{"compound": "ZrAl₂BaO₆", "space_group": "P4/mmm", "method": "PW91", "conduction-band effective mass [m0]": 0.59}
{"compound": "CoFeNi2", "space_group": "P4mm", "system": "+2% uniaxial strain along [001], other dimensions held", "method": "MACE-MPA-0 (machine-learned potential)", "E_strain [meV atom⁻¹]": 3.891, "stress along the uniaxial loading direction (positive for tension) [GPa]": 5.462}
{"compound": "Sn₃HfS₄O₄", "space_group": "Cmmm", "method": "PBE", "electronic density of states near the Fermi level (within about 0.4 eV) [states/eV per atom]": 0.128}
{"compound": "Si₂CGe", "space_group": "Pmn2₁", "method": "PBEsol", "volume [Å³ per atom]": 14.7}
{"compound": "ZrWN2", "space_group": "P-3m1", "method": "PW91", "electronic density of states near the Fermi level (within about 0.2 eV) [states/eV per atom]": 0.278, "Fermi-surface average of v_F [10⁵ m/s]": 3.986}
{"compound": "W₅Ti₂", "space_group": "Fmmm", "system": "-0.75% uniaxial deformation along [001]", "method": "PBEsol", "volume [Å³ per atom]": 15.6}
{"compound": "ordered Ta₀.₅Nb₀.₅N", "space_group": "P6̄", "system": "-1.6% biaxial strain parallel to (0001)", "method": "PBEsol", "relative change in the (0001) interplanar spacing [%]": 0.905}
{"compound": "FeNi", "space_group": "Pm3̄m", "system": "cell parameters taken from NiZn", "method": "LDA", "calculated E_gap [eV]": 0.00}
{"compound": "alpha-silicon nitride", "system": "+0.8% biaxial strain parallel to (101̄0)", "method": "PBE", "volume [Å³ per atom]": 10.8, "experiment": "unstrained Si3N4 (P31c): volume = 10.49 Å³/atom (diffraction)"}
{"compound": "NiCo₂Ti", "space_group": "P4/mmm", "system": "-0.8% biaxial strain parallel to (100)", "method": "LDA", "electronic density of states near the Fermi level (within about 0.2 eV) [states/eV per atom]": 1.172, "Fermi-surface average of v_F [10⁵ m/s]": 2.172, "spin polarization P close to the Fermi level [%]": -17.77, "largest on-site spin moment [Bohr magnetons]": 0.637}
{"compound": "TaW₇", "space_group": "P4̄m2", "method": "PBEsol", "volume [Å³ per atom]": 16.1}
{"compound": "ordered YGa₀.₅Al₁.₅N₃", "space_group": "Cm", "method": "PBE", "Y-site bond length averaged over the 4 nearest neighbours [Å]": 2.226}
{"compound": "ordered WSe₀.₅Te₁.₅", "system": "ultrathin sheet, +1.5% equibiaxial in-plane strain", "method": "PBEsol", "remark": "doubtful", "IP [eV]": 4.58}
{"compound": "Hf₅CN₄", "space_group": "R3̄m", "system": "-0.8% biaxial strain parallel to (0001)", "method": "PBEsol", "calculated E_gap [eV]": 0.00}
{"compound": "nickel phosphorus trisulfide (NiPS₃)", "space_group": "C2/m", "method": "rev-vdW-DF2", "largest on-site spin moment [Bohr magnetons]": 1.037, "experiment": "ordered moment = 1.05 μB (monoclinic layered honeycomb, for Ni, quoted from earlier experiment)"}
{"compound": "Cu2CdSnO4", "space_group": "P-3m1", "system": "+1.6% biaxial strain in the (11-20) plane", "method": "r²SCAN", "calculated E_gap [eV]": 0.00}
{"compound": "W5Nb", "space_group": "Cmmm", "method": "PET-OMat-S (machine-learned potential)", "volume [Å³ per atom]": 16.5}
{"compound": "ordered PbSe₀.₅Te₀.₅", "space_group": "P4mm", "system": "+0.5% uniaxial deformation along [001]", "method": "GFN1-xTB (tight binding)", "volume [Å³ per atom]": 29.0}
{"compound": "aluminum arsenate (AlAsO₄)", "space_group": "P4̄2₁m", "method": "PBE", "calculated E_gap [eV]": 1.60}
{"compound": "Zr₃Si₂O₁₀", "space_group": "C2/m", "method": "PBEsol", "Si-site bond length averaged over the 8 nearest neighbours [Å]": 2.185}
{"compound": "ordered Sn₀.₅GeSi₁.₅N₄", "space_group": "C2/m", "system": "+2.4% uniaxial deformation along [100]", "method": "LDA", "volume [Å³ per atom]": 9.8}
{"compound": "AlY₃O₆", "space_group": "Cm", "system": "-1.2% biaxial strain parallel to (001)", "method": "HSE06@PBE", "calculated E_gap [eV]": 5.65}
{"compound": "Na6InAuS4", "space_group": "R-3", "method": "PET-OMat-S (machine-learned potential)", "formation energy from the elements [eV/atom]": -0.78}
{"compound": "tetragonal perovskite strontium zirconate", "system": "+2.4% equibiaxial strain in (001), other strain components zero", "method": "CHGNet 0.3.0+D3(BJ) (machine-learned potential)", "E_strain [meV atom⁻¹]": 14.39, "avg. in-plane stress (+ = tension) [GPa]": 6.719}